First-principles data

formula; symmetry; case; functional; result; measured
WN; Pm-3m; -; r2SCAN; bulk elastic modulus 374 GPa; WN (P-6m2): bulk modulus = 342 GPa (powder, hydrostatic volume compression)
monoclinic InLiS2; Cm; -; r2SCAN; calculated band gap 1.97 eV; InLiS2 (Pna21): band gap = 3.56 eV (298 K)
trigonal MoCrF6; P321; -; r²SCAN+U; calculated band gap 3.14 eV; -
orthorhombic SnCu5Sm; Pnma; -; r2SCAN; "calculated density 9.01 g/cm3; formation energy ΔEcp relative to the most competing phases 24 meV atom⁻¹; density of states at the Fermi energy 0.23 per eV per atom"; -
RbOH·2H2O; I4mm; -; r2SCAN; net spin moment 0.00 μ_B/atom; -
orthorhombic perovskite ZnNaF3; -; -; r2SCAN; "calculated density 4.18 g/cm3; formation energy ΔEcp relative to the most competing phases -28 meV atom⁻¹; cohesion energy 3.81 eV per atom"; -
rhombohedral MnBaO3; R-3m; -; r2SCAN; "largest local moment 2.45 μB; μ_0M_s 0.00 T; energy change from FM to the most stable non-FM ordering -81.6 meV per magnetic atom"; MnBaO3 (hexagonal, P63/mmc): ordered moment = 3 μB (for Mn, 1.8 K)
LaTh2PS4; Pna21; -; r²SCAN+rVV10; formation energy ΔEcp relative to the most competing phases 31 meV atom⁻¹; -
monoclinic Mo2W2O11Cl2; C2; -; r²SCAN+rVV10; net spin moment 0.00 μ_B/atom; -
cubic Co3Fe3Si2; Pn-3m; -; r²SCAN+rVV10; "largest local moment 2.93 μB; μ_0M_s 1.49 T; absolute value of the spin polarization at EF 99 %; energy change from FM to the most stable non-FM ordering 150 meV per magnetic atom"; Fe1.5Co1.5Si (alloy, Fm-3m): saturation moment per atom = 1.405 μB (1.8 K, SQUID magnetometry)
rhombohedral AuCs3Se2; R-3c; -; r²SCAN+rVV10; "calculated density 4.84 g/cm3; formation energy ΔEcp relative to the most competing phases -35 meV atom⁻¹; cohesion energy 3.05 eV per atom"; -
rhombohedral Sn2Cs2O3; R-3m; -; HSE06; calculated band gap 1.58 eV; -
hexagonal TiZrHf4; P-6m2; -; PBE; average volume per atom 21.6 Å^3/atom; -
tetragonal SnAl2MgP4; I-4; -; r²SCANh; net spin moment 0.00 μ_B/atom; -
SrCuN; Cmcm; -; r2SCAN; average volume per atom 19.3 Å^3/atom; SrCuN (Pnma): volume = 17.92 Å³/atom (diffraction)
Rb2NiF5; P4/mmm; double counting: following, kelvin: 600; PBEsol+DMFT at 600 K with no U on the anions, paramagnetic; "DMFT-calculated electronic gap of the paramagnet 0.0 eV; correlation-induced mass enhancement calculated with DMFT 4.5; Sommerfeld parameter γ per f.u. in dynamical mean-field theory (DMFT) 8.0 mJ/(mol K²); largest long-lived local moment of the paramagnet along a single axis from dynamical mean-field theory 0.8 μB; maximum instantaneous local moment along a single axis (DMFT) 1.33 μB"; -